Simulation summary

Task: estimate the DFT (r2SCAN) result for interstitial He in Sc4HfN4 in R-3m.
Answer: E_bind (single He interstitial) -1.93 eV, V(host + one He atom) − V(host) 3.6 Å3 and He-induced change in net cell magnetic moment (one atom added) 0.00 μB

Task: estimate the DFT (r2SCAN) result for the (11-23) surface plane of Ca17O27SnSr9 in No. 160 (remark: may be polar).
Answer: surface energy 1.3 J m-2

Task: estimate the DFT (r2SCAN) result for CrO56Si8V15 in No. 1.
Answer: ΔEf -2.5 eV atom⁻¹

Task: estimate the DFT (r2SCAN) result for BGeLiO4 in No. 82.
Answer: theoretical density 3.67 g/cc, formation energy ΔEcp relative to the most competing phases -16 meV/atom and cohesion energy 5.55 eV atom⁻¹

Q: What does hybrid DFT (HSE06) give for La2Ta2(PO4)4(SO4)(SeO4) in P1?
A: The calculated bandgap energy is 4.7 eV.

Q: What does DFT (r2SCAN) give for the (111) surface plane of AuLaPd2 in No. 123?
A: The work function φ is 3.5 eV.

Q: What does DFT (r2SCAN) give for RbCuSe4 in P212121?
A: The atomic volume is 28 A^3/atom.

Task: estimate the r²SCAN+U result for Al15Cu8MnO32 in No. 12 (remark: the magnetic order is undecided).
Answer: net spin moment 0.1 μB/atom

Task: estimate the DFT (r2SCAN) result for Ce2Ni12P7 in No. 174.
Answer: atomic volume 12 A^3/atom

Task: estimate the DFT (r2SCAN) result for IrRe5Ti6 in No. 71.
Answer: theoretical density 13.09 g/cc, formation energy ΔEcp relative to the most competing phases 18 meV/atom, cohesion energy 6.66 eV atom⁻¹ and total density of states (TDOS) at EF 0.57 per eV per atom

Q: What does DFT (r2SCAN) give for double perovskite Ca3O6W?
A: The calculated bandgap energy is 3.6 eV.
Experimentally, it has a band gap of 3.6 eV (powder, diffuse reflectance).

Task: estimate the DFT (r2SCAN) result for the (101) surface plane of CoFe3 in No. 123.
Answer: surface energy 2.8 J m-2

Task: estimate the DFT (r2SCAN) result for the (113) surface plane of CdPt5Si in No. 123.
Answer: surface energy 1.6 J m-2

Task: estimate the DFT (r2SCAN) result for the carbon interstitial in Ge4Ir in No. 152.
Answer: E_bind (single C interstitial) -2.16 eV, V(host + one C atom) − V(host) 9.0 Å3 and C-induced change in net cell magnetic moment (one atom added) 0.00 μB

Task: estimate the G0W0@r²SCAN (with r²SCAN's spin-orbit coupling added) result for LaZrTa3O11 in C2.
Answer: calculated smallest direct gap from G0W0 with spin-orbit coupling 5.41 eV and calculated minimum direct gap minus fundamental gap from G0W0 with spin-orbit coupling 0.13 eV

Q: What does r²SCAN+rVV10 give for LiLa(CO3)2 in C2/c?
A: The calculated bandgap energy is 5.1 eV.

Task: estimate the r²SCAN+rVV10 result for a neutral gallium vacancy defect in monoclinic GaTe.
Answer: M_tot(with vacancy) − M_tot(pristine) 0.00 μB

Task: estimate the DFT (r2SCAN) result for Pt3Tb4Zn in No. 25.
Answer: theoretical density 11.91 g/cc, formation energy ΔEcp relative to the most competing phases 2 meV/atom and total density of states (TDOS) at EF 0.57 per eV per atom

Q: What does DFT (r2SCAN) give for Ca2Co5Fe3O24Sr6 in No. 3?
A: The net spin moment is 0.6 μB/atom.

Q: What does DFT (r2SCAN) give for the (01-1) surface plane of BiK3O4 in No. 2?
A: The E_vac − E_VBM is 4.1 eV.

Task: estimate the DFT (r2SCAN) result for the (001) surface plane of Hf4Se in No. 122.
Answer: surface energy 1.6 J m-2

Q: What does DFT (r2SCAN) give for Al2S4Zn in No. 227?
A: The elastic shear modulus is 51 GPa and the Young's modulus is 129 GPa.

Task: estimate the DFT (r2SCAN) result for AlLu3O6 in No. 36.
Answer: elastic shear modulus 77 GPa and Young's modulus 200 GPa

Task: estimate the hybrid DFT (HSE06) result for In26RuN27 in F-43m.
Answer: calculated bandgap energy 0.0 eV

Q: What does r²SCAN+rVV10 give for ReCd11As24 in P2 (remark: the magnetic order is undecided)?
A: The net spin moment is 0.0 μB/atom.

Task: estimate the DFT (r2SCAN) result for the (110) surface of wolframite-type ScTaO4 in P2/c.
Answer: surface energy 1.4 J m-2

Task: estimate the DFT (r2SCAN) result for the (0001) surface plane of Ba8Nb7O24 in No. 164.
Answer: surface energy 0.7 J m-2

Task: estimate the DFT (r2SCAN) result for a neutral oxygen vacancy defect in tetragonal FeO6ReSr2.
Answer: M_tot(with vacancy) − M_tot(pristine) -2 μB

Task: estimate the DFT (r2SCAN) result for the (101) surface plane of FeB-type LaSi.
Answer: surface energy 1.1 J m-2

Q: What does G0W0@r²SCAN (with r²SCAN's spin-orbit coupling added) give for InSbSe in No. 12?
A: The calculated smallest direct gap from G0W0 with spin-orbit coupling is 1.77 eV and the calculated minimum direct gap minus fundamental gap from G0W0 with spin-orbit coupling is 0.17 eV.

Q: What does DFT (r2SCAN) give for the (100) surface plane of arsenopyrite-type RhSb2?
A: The E_ads(O) from r2SCAN is 1.01 eV, the E_ads(C) from r2SCAN is 4.33 eV and the difference in adsorption energies (C minus O) at the r²SCAN level is 3.314 eV.

Q: What does HSEsol give for Ag8PbCd3Zn12Ga8S32 in P1?
A: The calculated SOC-corrected band gap is 2.13 eV, the theoretical density is 4.67 g/cc and the formation energy ΔEcp relative to the most competing phases is 21 meV/atom.